{"compound": "Tl2AgCrCl6", "space_group": "C2/m, monoclinic", "method": "HSE06 hybrid DFT", "largest unsigned sphere-projected magnetic moment among chromium sites [Bohr magnetons]": 2.78}
{"compound": "copper(II) phosphate (Cu3(PO4)2)", "space_group": "R3, rhombohedral", "experimental value": "Cu3(PO4)2 (P-1): ordered moment = 0.68 μB (for Cu)", "method": "HSE06 hybrid DFT", "largest unsigned sphere-projected magnetic moment among copper sites [Bohr magnetons]": 0.77}
{"compound": "Mn2PaTaO8", "space_group": "Imm2, orthorhombic", "method": "HSE06 hybrid DFT", "largest unsigned sphere-projected magnetic moment among manganese sites [Bohr magnetons]": 3.19}
{"compound": "FeAuBrCl3", "space_group": "P1", "method": "HSE06 hybrid DFT", "largest unsigned sphere-projected magnetic moment among iron sites [Bohr magnetons]": 3.88, "largest unsigned sphere-projected magnetic moment among chlorine sites [Bohr magnetons]": 0.16, "largest unsigned sphere-projected magnetic moment among bromine sites [Bohr magnetons]": 0.11}
{"compound": "Na5FeF8", "space_group": "Cmmm, orthorhombic", "method": "HSE06 hybrid DFT", "largest unsigned sphere-projected magnetic moment among iron sites [Bohr magnetons]": 4.11}
{"compound": "Bi6GaO12", "space_group": "R-3, rhombohedral", "method": "HSE06 hybrid DFT", "largest unsigned sphere-projected magnetic moment among oxygen sites [Bohr magnetons]": 0.24}
{"compound": "MgCo4O8", "space_group": "C2, monoclinic", "method": "HSE06 hybrid DFT", "largest unsigned sphere-projected magnetic moment among cobalt sites [Bohr magnetons]": 1.05}
{"compound": "RuSbO4", "space_group": "I41md", "method": "HSE06 hybrid DFT", "largest unsigned sphere-projected magnetic moment among ruthenium sites [Bohr magnetons]": 0.62}
{"compound": "RbAgNiF6", "space_group": "P312, trigonal", "method": "HSE06 hybrid DFT", "largest unsigned sphere-projected magnetic moment among nickel sites [Bohr magnetons]": 1.74, "largest unsigned sphere-projected magnetic moment among silver sites [Bohr magnetons]": 0.99, "largest unsigned sphere-projected magnetic moment among fluorine sites [Bohr magnetons]": 0.13}
{"compound": "ZnCr3O(PO4)3", "space_group": "P21/m, monoclinic", "method": "HSE06 hybrid DFT", "largest unsigned sphere-projected magnetic moment among chromium sites [Bohr magnetons]": 2.46}
{"compound": "Cr(NH3)4ICl2", "space_group": "C2/m, monoclinic", "method": "HSE06 hybrid DFT", "largest unsigned sphere-projected magnetic moment among chromium sites [Bohr magnetons]": 2.56}
{"compound": "Rb2NiSnBr6", "space_group": "Fm-3m, cubic", "method": "HSE06 hybrid DFT", "largest unsigned sphere-projected magnetic moment among nickel sites [Bohr magnetons]": 1.58}